Computed values

MS2 gives CdTe (space group P63/mmc, #194) a volume per atom of 27.3 Å³/atom. Experimentally, CdTe (F-43m) has a volume of 34.01 Å³/atom (diffraction).

DFT (PBEsol) predicts that Cd5ZnSeSTe4 (space group P3m1, #156) (1/1 superlattice) (remark: doubtful: the gap is so narrow that the bands may be inverted) has a reciprocal of the direction-averaged inverse hole effective mass of 0.156 m_e.

DFT (PBEsol) gives Pb2Sn4S4TeSe (space group Cm) (1 + 1 superlattice) a reciprocal of the direction-averaged inverse hole effective mass of 0.201 m_e.

DD-RSH-CAM predicts that VNbKCsN4 (space group F-43m, #216) (1/1 superlattice) has a theoretical E_gap of 2.03 eV.

PET-OMat-S (machine-learned potential) gives CrVMoTaC2 (space group Pm, #6) (1/1 superlattice) a θD from the mean sound velocity of 527.9 K.

PET-MAD-S 1.6 (machine-learned potential) predicts that AlOs4 (space group I4/m, #87) has a volume per atom of 14.0 Å³/atom.

EAM (force field) predicts that Co2Cu (space group I4/mmm) has a C44 of 94.48 GPa, a Γ-point frequency of the computational cell's topmost phonon branch of 267.2 cm⁻¹, a Voigt-Reuss-Hill Poisson ratio ν_VRH of 0.324, a longitudinal sound speed in the polycrystalline material of 5.167 km s⁻¹, a polycrystalline shear wave velocity of 2.639 km s⁻¹ and a θD from the mean sound velocity of 391.6 K.

r2SCAN meta-GGA predicts that ordered RbSr0.5Ca0.5P (space group P-4m2, #115) has a volume per atom of 35.2 Å³/atom.

PET-OMat-S (machine-learned potential) gives ordered Zr0.5Ti0.5Ir2Cu (space group P4/mmm, #123) (2/2 superlattice) a volume per atom of 14.6 Å³/atom.

SevenNet-0 (machine-learned potential) predicts that Au3InBiSb (space group Cmmm) (1 + 1 superlattice) has a heat of formation of -0.04 eV/atom.

MS-B86bl predicts that Ni2Mn2Pt (space group P4/m, #83) (1/1 superlattice) has a DOS within ~0.4 eV of EF of 0.772 states/eV per atom, a spin polarization near EF of 15.38 % and a largest local magnetic moment (spin contribution) of 3.717 Bohr magnetons.

GAM predicts that Ru2Pt5Pd5 (space group Pmmm, #47) (1/1 superlattice) has a theoretical E_gap of 0.00 eV.

DFT (PBEsol) predicts that BaSrAu2Si2 (space group P-6m2) (3 + 3 superlattice) has a volume per atom of 25.0 Å³/atom.

EAM (force field) gives NiPt2Ta (space group I4/mmm, #139) (remark: doubtful: it relaxed to a cell whose proportions differ from the given one's by over 8%) a volume per atom of 14.4 Å³/atom.

DFT (PBEsol) gives AgAlSe2 (space group Pmn21) a DOS within ~0.4 eV of EF of 0.046 states/eV per atom.

PET-OMat-S (machine-learned potential) gives BiCsTe2 (space group R3m, #160) a bulk elastic modulus of 24 GPa.

DFT (PBEsol) gives ordered SnMo0.5W0.5O4 (space group Imm2, #44) (1/1 superlattice) (remark: doubtful) a R(589 nm) of 8.588 %, an optical constant n at 589 nm of 1.541, an extinction coefficient k at 589 nm of 0.535, an optical constant n at 193 nm of 1.920 and an extinction coefficient k at 193 nm of 1.085.

r2SCAN meta-GGA predicts that NiSi2 (space group Fm-3m, #225) has a DOS within ~0.4 eV of EF of 0.269 states/eV per atom, a G_VRH of 59.60 GPa, a VRH Young's modulus of 159.4 GPa, a C11 of 207.0 GPa, a C12 of 141.2 GPa and a C44 of 88.63 GPa.

OFR2 predicts that SnAg2AsP (space group P2/m, #10) (1/1 superlattice) (remark: doubtful: the k-mesh, or the interpolation on it, may be too coarse) has a DOS within ~0.4 eV of EF of 0.395 states/eV per atom.

LDA (VWN) predicts that a two-dimensional (2D) nanosheet of ordered Ga0.5Al0.5Se0.5S0.5 (180°-twisted bilayer, Se-on-S stacking) has a theoretical E_gap of 1.49 eV.

PBEsol+DMFT gives LuTi2Ir2 (space group I4/mmm) a largest paramagnetic-state d-shell local moment at long times of 0.118 Bohr magnetons, a maximum instantaneous local moment of a d shell of 1.583 Bohr magnetons and a QP mass enhancement of 1.085.

r2SCAN meta-GGA gives VZn2Se2S2 (space group C2, #5) (1/1 superlattice) a R(589 nm) of 22.64 %, an optical constant n at 589 nm of 2.770, an extinction coefficient k at 589 nm of 0.331, an optical constant n at 193 nm of 2.094 and an extinction coefficient k at 193 nm of 1.075.

r²SCAN+D4 predicts that a sheet of Po2Bi2S (two layers, parallel, Po over S) has an E_vac − E_VBM of 4.96 eV.

r2SCAN meta-GGA gives In4RhPt (space group Pmmn, #59) (2/2 superlattice) a heat of formation of -0.50 eV/atom.